| Crystal | Space group | System | Functional | Volume [Å³/atom] | observed |
|---|---|---|---|---|---|
| BaHg2Tl | No. 225 | no spin | r2SCAN | 30.3 | - |
| cadmium germanium phosphide chalcopyrite | - | - | HSE06+D3 | 21.6 | volume 22.15 Å³/atom (diffraction) |
| MoAlSi | No. 107 | - | r2SCAN+rVV10 | 14.2 | - |
| Sc3GeN | No. 127 | - | PBEsol | 16.1 | - |
| ordered Mg0.4Cd0.6Te0.2S0.8 | No. 119 | - | r2SCAN | 26.0 | - |
| CsTbCdSe3 | Cmcm | - | r2SCAN | 32.2 | volume 31.23 Å³/atom (153 K, diffraction) |
| calcium peroxide | No. 139 | - | r2SCAN | 12.0 | - |
| YTiSi | P4/nmm | - | r2SCAN | 20.7 | - |
| TeSe | P1 | - | rev-vdW-DF2 | 29.0 | - |
| ordered Mg0.5Cd0.5Te0.5S0.5 | No. 156 | - | r2SCAN+rVV10 | 28.4 | - |
| CaPd2As2 | No. 139 | - | r2SCAN | 19.0 | - |
| Ni6GeO8 | No. 225 | - | r2SCAN+U | 9.7 | - |
| ordered ZnSe0.5S0.5 | No. 115 | - | r2SCAN+rVV10 | 20.8 | - |
| Mn3Al5 | No. 139 | - | r2SCAN | 14.2 | - |
| RbMg4Bi3 | No. 123 | - | r2SCAN | 32.8 | - |
| ordered AuIn0.5Ga0.5O2 | No. 164 | - | r2SCAN | 13.3 | - |
| Y3Ga3Al2SnO14 | P321 | - | r2SCAN | 12.1 | - |
| Fe2Co5 | No. 12 | - | r2SCAN | 11.2 | - |
| Mg3GaN | No. 221 | - | r2SCAN | 15.4 | - |
| 1T-iridium ditelluride | - | - | rev-vdW-DF2 | 24.6 | IrTe2 (C2): volume 23.77 Å³/atom (100 K, diffraction) |
| In4AsP3 | I-42m | - | r2SCAN | 26.4 | - |
| ZrNbNi6 | No. 187 | - | revTPSS | 12.2 | - |
| Y2Ge5 | No. 59 | - | PBEsol | 20.3 | - |
| CdBe4Te5 | No. 119 | - | HSE06+D3 | 23.4 | - |